DFT results

- Na2CdSiSe3S in Cm: HSEsol calculated band gap Eg 2.87 eV
- Hf2N2Se in P6_3/mmc, (11-20) surface plane, d_slab = 7.2 Å: HSE06 CBM depth below vacuum 4.13 eV
- NaLa2RuO6 in P2_1/c, magnesium on the sodium site, 1-in-4 replacement: HSE06 (remark: not the ground state) calculated occupied-unoccupied gap 1.422 eV, total magnetic moment per cell 11 μ_B, largest local spin magnetic moment μ_spin 1.811 μ_B
- Pt4S5Te3 in Pm, sheet, 1 layer: rVV10 (remark: doubtful) ionization potential (IP) 5.05 eV
- MnFe6Ga in P-6m2, aluminum on the iron site (site 2 of 2), 1-in-18 replacement: PBEsol (remark: doubtful) lattice constant a 5.014 angstrom, unit-cell parameter c 4.023 angstrom, average of the 12 shortest interatomic distances from the doping site 2.528 angstrom, ΔV/V (per-atom volumes) 1.349 %
- Ga3Al2P4Sb in Cm, (010) surface plane, d_slab = 3.9 Å: r2SCAN CBM depth below vacuum 3.64 eV
- skutterudite LaPt4Ge12, neutral germanium self-interstitial, periodic cell with 34 atoms: r2SCAN maximum atomic displacement in the host lattice 0.524 angstrom
- Bi2OS2 in C2/m, ultrathin sheet, 1 ML: rVV10 CBM depth below vacuum 3.64 eV
- YH2Cl in P6/mmm: PBEsol (remark: without LO-TO splitting) ω_max(Γ) 1315 1/cm
- BaCeN2 in P6_3/mmc, (11-20) surface plane, d_slab = 9.1 Å: MACE-MPA-0 (machine-learned potential) surface energy γ 0.62 J/m2
- Cd2SeTe in Pmn2_1, (100) surface plane, d_slab = 4.5 Å: LDA CBM depth below vacuum 3.66 eV
- CdI2-type SnSe2: r2SCAN+D3(BJ) calculated largest gap near EF 0.925 eV, calculated occupied-unoccupied gap 0.925 eV [expt.: band gap 1.0 eV (1T layered hexagonal (trigonal), optical absorption)]
- SrZnSb2 in I4/mmm, (100) surface plane, d_slab = 6.5 Å: PET-OMat-S (machine-learned potential) surface energy γ 0.52 J/m2
- Rb2PbZnF6 in Fm-3m: r2SCAN lattice constant a 8.867 angstrom
- RuRhAl2 in Fm-3m, iridium on the rhodium site, 1-in-8 replacement: PET-OMat-S (machine-learned potential) substitution energy 0.17 eV
- Ti2NAs in R3m: r2SCAN+D3(BJ) formation energy from the elements -1.47 eV atom⁻¹
- Hf6InAl in P4/mmm: optB88-vdW DOS within ~0.4 eV of EF 0.836 states/eV per atom
- Li3VS3Se in R3m: PBEsol onset energy of strong light absorption (abs. coeff. 10/μm) 2.195 eV, reflectance R at λ = 589 nm 26.06 %, n at 589 nm 3.081, k at 589 nm 0.115, n at 193 nm 1.748, k at 193 nm 0.512
- Sc2SbBi in Pbcm, (010) surface plane, d_slab = 3.6 Å: r2SCAN+SOC ionization potential (IP) 5.02 eV
- NbTi5O12 in C2/m, neutral hydrogen interstitial defect, periodic cell with 36 atoms: r2SCAN maximum atomic displacement in the host lattice 0.196 angstrom
- AgAuSn in F-43m, (110) surface, 9.0 Å film: mBEEF workfunction 4.60 eV
- Ti8TaWCo6 in I4/mmm: MACE-MPA-0 (machine-learned potential) polycrystalline transverse sound velocity 2.280 km/s, ΘD (elastic) 317.8 K
- Mg3Cd3Se2Te4 in P3m1, sodium on the magnesium site (site 2 of 3), 1-in-9 replacement: r2SCAN substitution energy 1.59 eV
- Ag8In in I4/mmm, (100) surface, 13.0 Å film: HSEsol (remark: doubtful: it includes the strain energy of another functional's geometry) surface energy γ 1.08 J/m2